| formula | space group | method | average volume per atom [Å^3/atom] | measured |
|---|---|---|---|---|
| K₂AgVS₄ | Fddd | BLYP | 29.6 | volume = 26.18 Å³/atom (diffraction) |
| C15 HfV₂ | Fd3̄m | vdW-DF2 | 17.1 | volume = 16.54 Å³/atom (diffraction) |
| scheelite-type PbWO4 | I41/a | HSE06 hybrid DFT | 15.3 | volume = 14.87 Å³/atom (1 K, diffraction) |
| L21 Ni₂NbGa | - | B3LYP | 13.5 | - |